DFT results

1. Sn4ZnS5 (I4/mmm, no. 139): PBEsol calculated band gap 0.00 eV
2. CdMnTe2 (Cm, no. 8), +0.75% biaxial strain in the (001) plane: mBJ (remark: doubtful: the run may have ended in a false, metastable or unconverged electronic or spin state) calculated band gap 1.61 eV; vs experiment: unstrained CdMnTe2 (alloy, F-43m): band gap 2.2 eV (293 K, optical absorption edge)
3. potassium cobalt fluoride (P4/mmm, no. 123), +1.6% uniaxial strain along [110], other dimensions held: PBEsol (remark: doubtful) density of states within about 0.4 eV of the Fermi level 0.667 states/eV per atom
4. SnAl7 (P4/mmm): r2SCAN (remark: without LO-TO splitting) highest zone-center phonon 328 cm⁻¹
5. InGaSSe (P-6m2, no. 187), -3% uniaxial strain along [1-100], other dimensions held: PBE+D3 energy relative to the unstrained cell 6.470 meV/atom, uniaxial stress, positive in tension -2.538 GPa
6. TiSiC2 (P63mc), -2% biaxial strain in the (0001) plane: PBE hole mass (harmonic mean over directions) 0.413 m_e, energy relative to the unstrained cell 10.67 meV/atom, mean in-plane stress, positive in tension -7.287 GPa
7. CaCu5-type lanthanum pentanickel (P6/mmm, no. 191), at 4 GPa: r2SCAN density of states within about 0.2 eV of the Fermi level 0.670 states/eV per atom, spin polarisation near the Fermi level -54.78 %, largest spin moment on one atom 0.414 μB
8. Mg6GaSb (Pmm2, no. 25): PET-OMAD-S (machine-learned potential) lowest optical phonon at the zone centre (negative if imaginary) 63.51 cm⁻¹
9. 6H-silicon carbide (P63mc, no. 186), started as P63mc (form 2): PBE+D3(BJ) (remark: doubtful: it includes the strain energy of another functional's geometry) energy relative to the R3m structure -0.01 meV/atom
10. ordered Sn1.5Si1.5N4 (R3, no. 146): mBJ electron effective mass 0.28 electron masses
11. cuprous aluminum tetrachloride (P2/m, no. 10), +1.2% uniaxial strain along [100]: PET-OMat-S+D3(BJ) (machine-learned potential) volume 20.8 Å³ per atom; vs experiment: unstrained CuAlCl4 (Pna21): volume 25.06 Å³/atom (293 K, diffraction)
12. AuSbSe2 (C2/m, no. 12): PBE density of states at the Fermi level 0.250 states/eV per atom
13. titanium nitride, -0.75% uniaxial strain along [110]: r2SCAN density of states within about 0.2 eV of the Fermi level 0.393 states/eV per atom, mean Fermi velocity 7.501 10⁵ m/s
14. IrCoAl2 (P4/mmm): PBEsol lattice constant a 2.921 Å, lattice constant c 5.796 Å, density 10.25 g/cm³, mean distance to the nearest neighbour 2.498 Å, shortest distance from Co to its first shell of neighbours 2.473 Å, longest distance from Co to its first shell of neighbours 2.473 Å
15. Y2AlN3 (I4/mmm, no. 139): PBEsol bulk modulus 166 GPa
16. Ti4Nb4Si5Ge3 (Pm), -0.75% uniaxial strain along [100]: PBEsol longest distance from Ge to its first shell of neighbours 3.094 Å, mean transverse strain 0.311 %
17. MgAl2ZrO6 (P4/mmm, no. 123): PBEsol formation energy -2.77 eV per atom
18. SnReSe4 (P-3m1, no. 164), at 1 GPa: rev-vdW-DF2 change in volume -2.461 %
19. TaSiC2 (P3m1, no. 156), +2.25% uniaxial strain along [0001], other dimensions held: PBE mean distance to the nearest neighbour 1.986 Å, shortest distance from Si to its first shell of neighbours 1.932 Å, longest distance from Si to its first shell of neighbours 2.015 Å
20. TaCoSi2 (Pmmm, no. 47): PBE (remark: doubtful: it relaxed to a cell whose proportions differ from the given one's by over 8%) formation energy -0.22 eV per atom
21. gallium arsenide, +4.5% uniaxial strain along [110], other dimensions held: LDA energy relative to the unstrained cell 18.07 meV/atom, uniaxial stress, positive in tension 5.409 GPa
22. Mo3FeN4 (P2/m), +1.5% uniaxial strain along [010]: PBE density of states within about 0.2 eV of the Fermi level 0.591 states/eV per atom, spin polarisation near the Fermi level 1.69 %, largest spin moment on one atom 2.563 μB, energy relative to the unstrained cell 2.639 meV/atom, uniaxial stress, positive in tension 5.733 GPa
23. HfPtSi (Pnma, no. 62), +1.5% biaxial strain in the (001) plane, other dimensions held: r2SCAN energy relative to the unstrained cell 9.837 meV/atom, mean in-plane stress, positive in tension 6.354 GPa
24. SrAuAs (P63/mmc, no. 194), +3% biaxial strain in the (10-10) plane: RPBE volume 27.7 Å³ per atom
25. InAlO3 (C2/m, no. 12): SevenNet-0 (machine-learned potential) formation energy -2.21 eV per atom
26. Hf4CN3 (Cmmm, no. 65), -1.5% uniaxial strain along [010]: PBEsol lattice constant a 6.413 Å, lattice constant b 8.903 Å, lattice constant c 3.203 Å, density 13.95 g/cm³, mean distance to the nearest neighbour 2.223 Å, shortest distance from N to its first shell of neighbours 2.226 Å
27. GeSi2N4 (Cc, no. 9): HSE06@PBE calculated band gap 4.59 eV
28. HfSSe (Pm, no. 6), -1% biaxial strain in the (001) plane: PBE+D3(BJ) volume 22.5 Å³ per atom
29. CaMgGe (F-43m, no. 216), -2% biaxial strain in the (111) plane: GW (G0W0@PBE) calculated smallest direct gap 1.581 eV
30. iron ditelluride (P63/mmc, no. 194): MACE-MPA-0 (machine-learned potential) (remark: doubtful: it includes the strain energy of another functional's geometry) energy relative to the Pnnm structure 191.9 meV/atom
31. Cs2SnPbCl6 (P4/mmm), -2% biaxial strain in the (001) plane: PBE electron effective mass 0.21 electron masses
32. AlTaTe4 (P-6m2): PBE+D3(BJ) density of states within about 0.4 eV of the Fermi level 0.666 states/eV per atom